Simulation summary

Formula  Symmetry  Functional  Result  measured
rock-salt NaCl  Fm3̄m  DFT (PBE)  volume per atom 23.0 Å^3/atom  volume 22.19 Å³/atom (diffraction)
PbRuCa₂O₆  P4/mmm  DFT (PBEsol)  magnetic moment per atom 0.23 μB/atom  -